First-principles data

ZrTi3Ge4Si4 (space group C222) by r2SCAN meta-GGA -> formation energy from the elements -0.44 eV/atom
Mn2P2As3Cl3 (space group P31m) by PET-OMat-S (machine-learned potential) (remark: doubtful: it includes the strain energy of another functional's geometry) -> formation energy from the elements -0.34 eV/atom
SrCaSTe (space group R3m, No. 160) by GGA-PBE -> formation energy from the elements -1.88 eV/atom
SrNi2Ge2 (space group I4/mmm) by GGA-PBEsol (remark: doubtful: it includes the strain energy of another functional's geometry) -> formation energy from the elements -0.54 eV/atom
spinel cadmium chromium selenide by GGA-PBEsol -> formation energy from the elements -0.50 eV/atom
SiO2 (space group P6422) by SevenNet-l3i5 (machine-learned potential) -> formation energy from the elements -2.79 eV/atom [experiment: SiO2 (low quartz (α-quartz), P3121): formation enthalpy -910.9 kJ/mol (298 K)]
mackinawite (ferrous sulfide) (space group P4/nmm, No. 129) by PBE+rVV10L (remark: doubtful: it includes the strain energy of another functional's geometry) -> formation energy from the elements -0.55 eV/atom [experiment: FeS (P-62c): formation enthalpy -101.4 kJ/mol (powder, oxide melt solution calorimetry)]
Ba2SrHf2TiO9 (space group Cmmm) by GGA-PBE -> formation energy from the elements -3.22 eV/atom
Al3PAs2 (space group P3m1, No. 156) by GGA-PBE -> formation energy from the elements -0.53 eV/atom
Ga3Al3P2As4 (space group P3m1, No. 156) by SevenNet-l3i5 (machine-learned potential) -> formation energy from the elements -0.45 eV/atom
Pd2GeSi (space group P21) by GGA-PBE -> formation energy from the elements -0.37 eV/atom
As4S2Se2Br3Cl (space group Pm, No. 6) by PBE+D3(BJ) -> formation energy from the elements -0.42 eV/atom